Simulation summary

* NaAu3Se2 [P-3m1, No. 164]: r2SCAN meta-GGA (remark: without LO-TO splitting) highest-frequency Γ mode without LO–TO splitting 241 cm-1
* mercuric sulfate [F-43m, No. 216]: MACE-MPA-0 (machine-learned potential) (remark: without LO-TO splitting) highest-frequency Γ mode without LO–TO splitting 1044 cm-1
* B2 cobalt aluminide: r2SCAN meta-GGA (remark: without LO-TO splitting) highest-frequency Γ mode without LO–TO splitting 350 cm-1
* Cu3ZnF8 [Cmmm]: SevenNet-l3i5 (machine-learned potential) (remark: without LO-TO splitting) highest-frequency Γ mode without LO–TO splitting 421 cm-1
* titanium dioxide [P6_422, No. 181]: DFT (PBEsol) (remark: without LO-TO splitting) highest-frequency Γ mode without LO–TO splitting 975 cm-1 [experiment: TiO2 (rutile, P42/mnm): highest zone-centre phonon = 826 cm⁻¹ (Raman)]
* Te2PbO6 [P2_1/c, No. 14]: MACE-MPA-0 (machine-learned potential) (remark: doubtful: it relaxed to a cell whose proportions differ from the given one's by over 8%; without LO-TO splitting) highest-frequency Γ mode without LO–TO splitting 670 cm-1
* BaBe3O4 [P-62c, No. 190]: r2SCAN meta-GGA (remark: without LO-TO splitting) highest-frequency Γ mode without LO–TO splitting 959 cm-1
* Ir3NiSi4 [R3, No. 146]: MACE-MPA-0 (machine-learned potential) (remark: without LO-TO splitting) highest-frequency Γ mode without LO–TO splitting 348 cm-1
* Al3PAs2 [P6_3mc, No. 186]: PET-OMat-S+D3(BJ) (machine-learned potential) (remark: without LO-TO splitting) highest-frequency Γ mode without LO–TO splitting 457 cm-1
* L11 NiCu, at a pressure of 1.5 GPa: PET-OMat-S (machine-learned potential) (remark: without LO-TO splitting) highest-frequency Γ mode without LO–TO splitting 294 cm-1
* Fe6Cd2CN [P4/mmm]: SevenNet-0 (machine-learned potential) (remark: without LO-TO splitting) highest-frequency Γ mode without LO–TO splitting 550 cm-1
* BiSbSeTe2, free-standing 2D crystal: DFT (PBEsol) (remark: without LO-TO splitting) highest-frequency Γ mode without LO–TO splitting 178 cm-1
* SiCO4 [Cmmm]: PBEsol+D3(BJ)-ATM (remark: without LO-TO splitting) highest-frequency Γ mode without LO–TO splitting 998 cm-1
* Al2PAs [R3m, No. 160], ε_[11-20] = +0.75%, uniaxial: GFN1-xTB (tight binding) (remark: without LO-TO splitting) highest-frequency Γ mode without LO–TO splitting 392 cm-1
* B2 LaAg: r2SCAN+rVV10 (remark: without LO-TO splitting) highest-frequency Γ mode without LO–TO splitting 101 cm-1
* BiSbSe2Te [R3m]: PBE+D3(BJ) (remark: without LO-TO splitting) highest-frequency Γ mode without LO–TO splitting 177 cm-1 [experiment: highest zone-centre phonon = 186.6 cm⁻¹ (5 K, polarised Raman scattering)]
* NiAs-type zirconium monotelluride: DFT (PBEsol) (remark: without LO-TO splitting) highest-frequency Γ mode without LO–TO splitting 201 cm-1
* RuCoPtNi [Pmmm, No. 47]: MACE-MPA-0 (machine-learned potential) (remark: without LO-TO splitting) highest-frequency Γ mode without LO–TO splitting 210 cm-1
* PbTi3O8 [Cmmm, No. 65]: MACE-MPA-0 (machine-learned potential) (remark: without LO-TO splitting) highest-frequency Γ mode without LO–TO splitting 717 cm-1
* Fe9Pt2Pd [P4/mmm, No. 123]: EAM (force field) (remark: without LO-TO splitting) highest-frequency Γ mode without LO–TO splitting 262 cm-1
* InAlS3 [Cm, No. 8]: PBE+D3(BJ) (remark: without LO-TO splitting) highest-frequency Γ mode without LO–TO splitting 426 cm-1
* Ta2Nb3As5 [C2/m, No. 12]: MACE-MPA-0 (machine-learned potential) (remark: without LO-TO splitting) highest-frequency Γ mode without LO–TO splitting 237 cm-1
* CoPtFe2 [Pmmm, No. 47]: EAM (force field) (remark: without LO-TO splitting) highest-frequency Γ mode without LO–TO splitting 281 cm-1
* GeSb2Se2Te2 [R-3m, No. 166]: MACE-MPA-0 (machine-learned potential) (remark: without LO-TO splitting) highest-frequency Γ mode without LO–TO splitting 155 cm-1
* tin disulfide [Fd-3m, No. 227], +2% uniaxial deformation along [110], cell otherwise fixed: DFT (PBEsol) (remark: without LO-TO splitting) highest-frequency Γ mode without LO–TO splitting 313 cm-1 [experiment: unstrained SnS2 (P-3m1): highest zone-centre phonon = 339 cm⁻¹ (single crystal, room-temperature far-infrared reflectivity)]
* Hg3S2Se [C2, No. 5]: PBE+D3 (remark: without LO-TO splitting) highest-frequency Γ mode without LO–TO splitting 323 cm-1
* lithium niobite (LiNbO2), biaxially strained by -1% in the (0001) plane: DFT (PBE) (remark: without LO-TO splitting) highest-frequency Γ mode without LO–TO splitting 699 cm-1
* B2 MgSc [Pm-3m]: PET-MAD-S 1.6 (machine-learned potential) (remark: without LO-TO splitting) highest-frequency Γ mode without LO–TO splitting 274 cm-1
* Ba2Mn2As2O [P6_3/mmc, No. 194]: PET-OMat-S (machine-learned potential) (remark: not the ground state; without LO-TO splitting) highest-frequency Γ mode without LO–TO splitting 433 cm-1
* D022 tantalum trialuminide [I4/mmm, No. 139]: DFT (PBEsol) (remark: without LO-TO splitting) highest-frequency Γ mode without LO–TO splitting 360 cm-1
* PbTiN2 [P-6m2, No. 187]: SevenNet-l3i5 (machine-learned potential) (remark: without LO-TO splitting) highest-frequency Γ mode without LO–TO splitting 429 cm-1
* CdHgSeTe [Pmm2]: PBE+D3(BJ) (remark: without LO-TO splitting) highest-frequency Γ mode without LO–TO splitting 173 cm-1